formula & space group & system & theory & remark & result & lab value \\
\hline
stannite copper cobalt tin sulfide & - & - & DFT (PBEsol) & not the ground state & density of states within about 0.2 eV of the Fermi level 0.470 states/eV per atom; spin polarisation near the Fermi level -43.00 %; largest spin moment on one atom 1.844 μB & - \\
ordered Sn0.5Si0.5O2 & F-43m & - & DFT-LDA & - & calculated smallest direct gap 2.671 eV & - \\
Si3GeSn2 & Imm2 & - & DFT-LDA & - & density of states within about 0.2 eV of the Fermi level 0.078 states/eV per atom & - \\
B1 lead sulfide & - & +1.5% biaxial strain in the (001) plane, other dimensions held & DFT (PBE) & - & energy relative to the unstrained cell 4.726 meV/atom; mean in-plane stress, positive in tension 1.922 GPa & - \\
ordered Cd0.8Hg0.2S & Imm2 & - & DFT (PBEsol) & - & longest distance from S to its first shell of neighbours 2.543 Å & - \\
Sn2Si3CGe4 & R3m & at 2 GPa & DFT (PBEsol) & - & volume 21.1 Å³ per atom & - \\
NbSiC2 & P3m1 & +1.2% biaxial strain in the (11-20) plane & DFT (PBE) & - & density of states within about 0.2 eV of the Fermi level 0.263 states/eV per atom; energy relative to the unstrained cell 4.452 meV/atom; mean in-plane stress, positive in tension 4.770 GPa & - \\
CSiO4 & Cmmm & - & DFT (PBE) & doubtful: it relaxed to a cell whose proportions differ from the given one's by over 8% & hole mass (harmonic mean over directions) 2.447 m_e & - \\
2H-silicon carbide & P6_3mc & -2.25% uniaxial strain along [11-20] & rev-vdW-DF2 & - & electron effective mass 0.35 electron masses & unstrained SiC (alpha, wurtzite, P63mc): electron mass = 0.6 m_e (300 K) \\
ordered Mg0.25Cd0.25Zn0.5O & P3m1 & +2.25% biaxial strain in the (0001) plane, other dimensions held & DFT (PBE) & doubtful: the gap is so narrow that the bands may be inverted & electron effective mass 0.13 electron masses & - \\
ordered AgTa0.5Nb0.5O3 & R3 & +1% biaxial strain in the (11-20) plane & DFT (PBE) & - & calculated smallest direct gap 2.075 eV & - \\
ordered In0.5Ga0.5Se & - & freestanding sheet, +0.75% biaxial strain in its plane & DFT (PBEsol) & - & hole mass (harmonic mean over directions) 3.145 m_e & - \\
PbCdTe2 & R-3m & - & r2SCAN meta-GGA & - & lowest optical phonon at the zone centre (negative if imaginary) 37.74 cm⁻¹ & - \\
tetragonal BiOCl & P4/nmm & - & r²SCAN+rVV10 & - & electron effective mass 0.36 electron masses & - \\
ordered Mg0.25Zn0.75O & P3m1 & - & GW (G₀W₀@PBE) & - & calculated band gap 2.54 eV & Mg0.25Zn0.75O (alloy, P63mc): band gap = 3.83 eV (film, optical absorption) \\
LiBaP & P-62m & - & DFT-LDA & - & calculated band gap 0.59 eV & - \\